Cu2OSe (P-4m2), substitutional hydrogen on the oxygen site, under -1.6% of biaxial strain in the (001) plane (on the ordered crystal's own axes), 25% H; PBEsol; density of states within about 0.4 eV of the Fermi energy 0.422 states/eV per atom
ordered Si0.5Ge0.25Sn0.25 (P3m1), substitutional indium on the silicon site (next to 1 Ge and 3 Sn), 25% In; r2SCAN; lattice parameter along the a axis 4.062 angstrom; lattice constant c 7.137 angstrom; mean distance between the dopant and its 4 nearest neighbours 2.761 angstrom; relative change in mean atomic volume 5.324 %
ordered AlP0.5As0.5 (11-20) (R3m), 7.9 Å film; PBE+D3 (remark: doubtful: it includes the strain energy of another functional's geometry); surface energy γ 0.98 J/m²
Pd2Zn (Pnma), (010) surface, 4.2 Å film; revPBE; density of states within about 0.2 eV of the Fermi energy 0.475 states/eV per atom
CHgOSn (R3m); WC (remark: doubtful: it includes the strain energy of another functional's geometry); E_f 0.06 eV atom⁻¹
AlB2-type CaGa2 (P6/mmm), (11-20) surface, 10.8 Å film; PBEsol; density of states within about 0.2 eV of the Fermi energy 0.824 states/eV per atom
ordered CsCd0.5Hg0.5Cl3 (Fm-3m); LDA; bulk elastic modulus 43 GPa
CMoNNb (P3m1); PBE; lattice parameter along the a axis 2.950 angstrom; lattice constant c 11.48 angstrom
AlIn4N2Sb3 (11-20) (R3m), 6.2 Å film; PBEsol (remark: doubtful: it includes the strain energy of another functional's geometry); surface energy γ 0.35 J/m²
trigonal LiNbO3 (11-20), 10.1 Å film; HSE06@PBE; valence band maximum below the vacuum level 8.14 eV
CoNiRu2 (1 1 0) (Pmmm), 4.2 Å film; PBE (remark: doubtful: it includes the strain energy of another functional's geometry); surface energy γ 2.00 J/m²
MoCrAl (I4mm); SevenNet-l3i5 (machine-learned potential); softest optical mode frequency at q = 0 (negative if unstable) 163.6 cm^-1
ordered MgS0.8Te0.2 (11-20) (R-3m), 5.7 Å film; RPBE; CBM depth below vacuum 3.78 eV
O4RuTi (1 0 0) (Cmmm), 12.9 Å film; PET-OMat-S (machine-learned potential); surface energy γ 0.89 J/m²
Br2Cr2ISb (Pmm2), 2D sheet, 2 layers; rev-vdW-DF2 (remark: doubtful); density of states within about 0.2 eV of the Fermi energy 0.581 states/eV per atom
GeSb2Te4 (R3m), 2D sheet, 1 layer; rev-vdW-DF2 (remark: doubtful); valence band maximum below the vacuum level 4.76 eV
CaO6ScSrV (I-4); HSE06 (remark: doubtful: it includes the strain energy of another functional's geometry); mixing enthalpy with respect to I4/m Sr2ScVO6 and I4/m Ca2ScVO6 5.012 meV/atom
FeNi3O8Ti2 (C2/m); PBEsol; mean Fe–neighbor distance (6 nearest neighbors) 2.022 angstrom; mean Ti–neighbor distance (6 nearest neighbors) 1.976 angstrom
ordered In0.6Ga0.4P0.4As0.6 (11-20) (R3m), 4.1 Å film; PBEsol; CBM depth below vacuum 3.69 eV
ordered InSe0.5S0.5 (Pm), 2D sheet, 2 layers; PBEsol+D3(BJ); valence band maximum below the vacuum level 5.86 eV
α-AlCaF5; LAK; calculated widest DOS gap near the Fermi level E_F 7.599 eV; calculated energy gap between occupied and unoccupied states 7.599 eV
anatase HfO2 (I41/amd), (001) surface, 13.2 Å film; r2SCAN (remark: doubtful: it includes the strain energy of another functional's geometry); surface energy γ 1.50 J/m²
CoPtGeSi (Pmn21), (100) surface, 8.7 Å film; PBEsol; density of states within about 0.2 eV of the Fermi energy 0.600 states/eV per atom
Mo2Se3Te (P3m1), neutral Mo vacancy (next to 3 Se and 3 Te), 24-atom cell; HSE06; largest atomic spin magnetic moment 0.000 μB
BaSrTi2O6 (I4mm); LAK; calculated widest DOS gap near the Fermi level E_F 2.361 eV; calculated energy gap between occupied and unoccupied states 2.361 eV [measured: Ba0.5Sr0.5TiO3 (alloy, Pm-3m): optical gap 3.2 eV (film, spin-coated at 8000 rpm on Si, annealed at 850 C, Tauc plot from reflectance)]
α-OSn, 2D sheet, 4 layers; LDA; valence band maximum below the vacuum level 4.25 eV [measured: OSn (P4/nmm): ionisation energy 4.65 eV (film, p-type, measured in air, photoelectron spectroscopy in air)]
PdPtSe4 (P21/c), substitutional iodine on the selenium site (site 2 of 2), 1 in 16; PBEsol (remark: doubtful: it includes the strain energy of another functional's geometry); substitutional energy 0.72 eV
LiGaS2 (P3m1); HSEsol; calculated widest DOS gap near the Fermi level E_F 1.696 eV; calculated energy gap between occupied and unoccupied states 1.696 eV [measured: LiGaS2 (orthorhombic Pna21): band gap 4.15 eV (single crystal, optical absorption)]
AgInTe2 (R3m), neutral tellurium-site vacancy (next to 3 Ag and 1 In), 28-atom cell, from the pure elements; r2SCAN (remark: doubtful: it includes the strain energy of another functional's geometry); formation enthalpy 1.16 eV
MgCdZn2O4 (Amm2), (010) surface, 11.8 Å film; PBEsol; average nearest-neighbour interatomic distance 1.941 angstrom; slab thickness between the outermost nuclei 10.70 angstrom; shortest interatomic distance 1.879 angstrom
MoSeTe (P63mc), 2D sheet, 2 layers; LDA (remark: doubtful); CBM depth below vacuum 4.89 eV
N4Na2PSb (I-4); r2SCAN (remark: doubtful: it includes the strain energy of another functional's geometry); mixing enthalpy with respect to I-42d NaPN2 and I-42d NaSbN2 13.40 meV/atom